[r2SCANh] ordered HfSnS3.5Se0.5 (space group Pm): calculated widest DOS gap near the Fermi level E_F = 0.894 eV, calculated energy separation between the highest filled and lowest empty states = 0.894 eV
[vdW-DF] Cd2SeTe (space group P3m1), neutral Cd-on-Te antisite, 36-atom cell: calculated widest DOS gap near the Fermi level E_F = 0.691 eV, calculated energy separation between the highest filled and lowest empty states = 0.000 eV
[DFT (PBEsol)] Cu3Li12Se2Br13 (space group P1), dopants on nearby sites (remark: doubtful): calculated widest DOS gap near the Fermi level E_F = 0.802 eV
[DFT (PBEsol)] Sr2Ta2O7 (space group C2/m), S substituting for O (3-fold site), 1 in 21 (remark: doubtful: the cell isn't fully relaxed): calculated widest DOS gap near the Fermi level E_F = 3.568 eV, calculated energy separation between the highest filled and lowest empty states = 3.568 eV [observed: undoped Sr2Ta2O7 (Cmcm): band gap = 4.6 eV]
[DD-RSH-CAM] NbVO5 (space group Pnma), Hf substituting for V, 1 in 4 (remark: doubtful: a hybrid seldom loses a moment, so this one has probably kept a false state from its start): calculated widest DOS gap near the Fermi level E_F = 2.668 eV, calculated energy separation between the highest filled and lowest empty states = 0.000 eV, total magnetic moment per cell = 0.000 Bohr magnetons, highest spin magnetic moment among all atomic sites = 0.325 Bohr magnetons
[DSH] Na2LiTaS4 (space group P-42m): calculated widest DOS gap near the Fermi level E_F = 6.133 eV, calculated energy separation between the highest filled and lowest empty states = 6.133 eV
[DFT (PBEsol)] ZnCd5S5Te (space group Cm): calculated widest DOS gap near the Fermi level E_F = 0.460 eV, calculated energy separation between the highest filled and lowest empty states = 0.460 eV
[HSE06 hybrid DFT] ZnHgMgTe3 (space group Cm), Cd substitutional on Hg, site fraction 1/6: calculated widest DOS gap near the Fermi level E_F = 1.688 eV, calculated energy separation between the highest filled and lowest empty states = 1.688 eV